Calculated properties

Q: What does PBE+D3(BJ) give for NbW2MoSe8 (space group P-6m2) (-4.5% biaxial strain in the (0001) plane)?
A: The average volume per atom is 18.7 Å³/atom.

As measured, Nb2O5 (C2/c) at ambient pressure has a volume of 11.91 Å³/atom (diffraction).
Task: estimate the optB88-vdW result for Nb2O5 (space group I4/mmm) (at 5 GPa).
Answer: average volume per atom 18.6 Å³/atom